Computed values

[HSE06] orthorhombic LaAgPt₂Tl₂ in Cccm: bulk modulus = 101 GPa
[PET-MAD-S 1.6 (machine-learned potential)] Sc6AsP2S3 in C2/m: Voigt–Reuss–Hill shear modulus = 60.03 GPa, Young's modulus (Voigt–Reuss–Hill average) = 146.9 GPa, maximum phonon frequency at Γ (simulation cell) = 336.1 cm⁻¹, ΔE_mix vs. R3̄m Sc₂AsS and R3̄m Sc₂PS = 1.132 meV/atom, Poisson's ratio (Voigt–Reuss–Hill average) = 0.223, polycrystalline P-wave velocity = 6.703 km/s
[PBEsol+SOC] triclinic CoHgC₄N₄Se₃S in P1: largest local spin magnetic moment μ_spin = 2.419 Bohr magnetons, largest orbital moment magnitude on any atom = 0.145 Bohr magnetons
[OFR2] tetragonal InRu₂Al₃ in P4/mmm: mean density of states in a window of roughly ±0.2 eV centred on EF = 0.252 states/eV per atom
[PBEsol] Ca2Rh3Mg in R-3m (remark: without LO-TO splitting): highest-frequency Γ mode without LO–TO splitting = 355 cm⁻¹
[r2SCAN] trigonal Hg₆S₂SeTe₃ in P3m1: mean atomic volume = 31.2 Å³/atom
[PBEsol] monoclinic Ga₄Al₂SbAs₅ in C2: mean atomic volume = 19.0 Å³/atom
[PBEsol] monoclinic Ca₂HfZrAs₄ in P2/m, with the lattice vectors of Ca₂HfZrP₄: lowest ω_opt(Γ) (< 0 if imaginary) = 89.79 cm⁻¹
[PBE0] rhombohedral Y₃Sc₂Al₂N₇ in R3̄m: theoretical min. direct gap = 2.574 eV
[HSE06+D3] rhombohedral H₆O₂ICl in R3m: theoretical Eg = 5.66 eV
[rMS-RPBEl] CaAlIn in I4/mmm: mean atomic volume = 26.1 Å³/atom
[PBEsol] orthorhombic Rh₃Zn₅ in Cmmm: mean atomic volume = 13.3 Å³/atom
[WC] cubic SrF₂, +4.5% [001]/[110] shear strain: theoretical min. direct gap = 7.026 eV
[PBEsol] trigonal Mg₂HgZnS₄ in P3m1: lowest ω_opt(Γ) (< 0 if imaginary) = 29.21 cm⁻¹
[MACE-MPA-0 (machine-learned potential)] rhombohedral NaScBi₂O₆ in R3, +3% biaxial strain parallel to (0001): mean atomic volume = 15.0 Å³/atom
[HSE06] Rb6H4IBr in C2/m, on the lattice of Cs6H4IBr: theoretical Eg = 3.93 eV
[r2SCAN] orthorhombic WCu₃Al₄ in Cmmm: ΔHf = -0.15 eV atom⁻¹
[HSE06] monoclinic Ca₂AlF₈ in C2/m, +1.5% [100]/[010] shear strain: mean density of states in a window of roughly ±0.4 eV centred on EF = 0.336 states/eV per atom, strain energy Es = 0.132 meV/atom, shear stress = 0.314 GPa
[PBEsol] cubic TiV₂Mo in Fm3̄m (remark: doubtful): EPC constant λ = 1.431, electron mean free path (EMFP) at 300 K = 1.439 nm
[r2SCAN] tetragonal BeZn₃Te₄ in I4̄2m, +2% (001) biaxial strain, out-of-plane dimension fixed: mean NN distance = 2.569 angstrom, shortest Te nearest-neighbour distance = 2.504 angstrom, largest Te–ligand distance in the first coordination shell = 2.692 angstrom
[r2SCAN] Al2BPAs2 in P3m1, at 9 GPa: theoretical min. direct gap = 0.853 eV
[PET-OMat-S (machine-learned potential)] tetragonal CoPt₈ in I4/mmm, under 15 GPa pressure: lowest ω_opt(Γ) (< 0 if imaginary) = 99.79 cm⁻¹
[r2SCAN+SOC] orthorhombic PbGe in Imm2: theoretical Eg = 0.00 eV
[HSE06] monoclinic Ba₂CoIr₃Cu₂ in Pm: ΔHf = -0.17 eV atom⁻¹
[HSE06] rhombohedral Li₇TaO₆ in R3, -1.2% biaxial strain parallel to (0001): theoretical min. direct gap = 5.991 eV
[HSE06] orthorhombic Y₂ScInN₄ in Cmmm, ε_[010] = -2%, uniaxial: theoretical min. direct gap = 1.845 eV, strain energy Es = 4.497 meV/atom, σ (uniaxial, tension positive) = -5.419 GPa
[r2SCAN-L] cubic BaCa in Fd3̄m, with the lattice vectors of BaSr (remark: doubtful): mean carrier speed at the Fermi energy = 2.213 10⁵ m/s
[PBEsol] CsSbTe2 in R3m: mean atomic volume = 38.1 Å³/atom
[PBEsol] monoclinic SiO₂ in Cc: mean atomic volume = 15.4 Å³/atom [observed: volume 14.74 Å³/atom (diffraction)]
[WC] Zr2RuN3 in P-3m1, on the lattice of Zr2NbN3: mean density of states in a window of roughly ±0.2 eV centred on EF = 0.379 states/eV per atom
[DD-r2SCANH] tetragonal HfZrN₂O in I4mm, ε_[110] = +0.5%, uniaxial: theoretical Eg = 3.34 eV
[MACE-MPA-0 (machine-learned potential)] tetragonal Nb₄CuAl in I422: mean atomic volume = 17.0 Å³/atom